Simulation summary

With PBE0@PBE, we obtain for GaAlO3 [Cm] (-0.75% biaxial strain in the (100) plane) a computed band gap of 5.8 eV. Experimentally, GaAlO3 (alloy, R-3c) has a band gap of 6.45 eV (film, XPS energy-loss onset).

With SevenNet-l3i5 (machine-learned potential), we obtain for IrCo2NiGe2 [#115] an energy of formation of -0.1 eV/atom.

With PBEsol, we obtain for CuAl2-type Ta2Ni [I4/mcm] an energy of formation of -0.2 eV/atom.

Calculations on WGeO4 [#119] with PBE yield a volume of 14 Å³/atom.

Calculations on HfPtSi2 [#31] (-3.6% biaxial strain in (001), no Poisson relaxation) with PBE (remark: doubtful) yield an energy relative to the unstrained cell of 54.77 meV/atom.

With optB88-vdW, we obtain for AlNbTe4 [#23] (sheared by +6.75% between the [010] and [001] axes) an energy relative to the unstrained cell of 4.011 meV/atom and a shear stress of 0.531 GPa.

With PET-MAD-S 1.6 (machine-learned potential), we obtain for copper gallium ditelluride [#141] an energy of formation of -0.1 eV/atom. As measured, CuGaTe2 (I-42d) has a formation enthalpy of -168.2 kJ/mol.

With EAM (force field), we obtain for Ti2MoFe [P2/m] (+1% uniaxial strain along [001]) an energy relative to the unstrained cell of 0.654 meV/atom and a uniaxial stress, positive in tension of 1.321 GPa.